hybrid DFT (HSE06) predicts that Ag2HgGeSeS3 (Cm) has a calculated least direct gap of 1.10 eV and a calculated band gap with spin-orbit coupling of 1.09 eV.
hybrid DFT (HSE06) predicts that Pr6MoO12 (R-3) (remark: 4f levels left out) has a calculated least direct gap of 3.51 eV and a calculated band gap with spin-orbit coupling of 3.45 eV.
hybrid DFT (HSE06) predicts that MgGeO3 ilmenite has a calculated least direct gap of 6.15 eV, a density of 4.97 g/cm³ and an energy above competing phases of 14 meV/atom. In experiments on it, the density is 4.97 g/cm³ (ilmenite). In experiments on MgGeO3 (Pbca), the optical gap is 5.68 eV (polycrystal, 295 K, diffuse reflectance).
r2SCANh predicts that Zn2ScSbO6 (R3) has a calculated least direct gap of 4.37 eV, a calculated band gap with spin-orbit coupling of 4.36 eV, a density of 5.94 g/cm³ and an energy above competing phases of 7 meV/atom.
r2SCAN0 gives BaAl2O(BO3)2 (R32) a calculated least direct gap of 7.49 eV, a density of 3.06 g/cm³ and an energy above competing phases of 17 meV/atom. As measured, it has an optical gap of 6.19 eV.
HSE06+D3 predicts that GaS (gallium sulfide) (R3m) has a calculated least direct gap of 2.71 eV, a density of 4.06 g/cm³ and an energy above competing phases of -86 meV/atom. When GaS (P63/mmc) is measured, the smallest direct gap is 2.79 eV (powder, diffuse reflectance). When GaS (hexagonal, P63/mmc) is measured, the density is 3.75 g/cm³.
hybrid DFT (HSE06) predicts that Mg3SeS2 (P-3m1) has a calculated least direct gap of 3.83 eV.
hybrid DFT (HSE06) gives TeSeBr (P-1) a calculated least direct gap of 0.56 eV.
hybrid DFT (HSE06) predicts that Ga2SnO4 (gallium tin oxide) (Ama2) has a calculated least direct gap of 4.25 eV, a density of 5.05 g/cm³ and an energy above competing phases of 51 meV/atom.
r2SCANh predicts that LaGaTe2 (lanthanum gallium telluride) (R-3m) has a calculated least direct gap of 2.08 eV, a calculated band gap with spin-orbit coupling of 1.07 eV, a density of 5.52 g/cm³ and an energy above competing phases of 145 meV/atom.
HSE06+D3 gives Ca2In2SeS4 (P-3m1) a calculated least direct gap of 1.20 eV, a calculated band gap with spin-orbit coupling of 1.08 eV, a density of 3.86 g/cm³ and an energy above competing phases of 62 meV/atom.
hybrid DFT (HSE06) predicts that RbDy2Cl7 (Pnma) (remark: 4f levels left out) has a calculated least direct gap of 5.84 eV and a calculated band gap with spin-orbit coupling of 5.79 eV.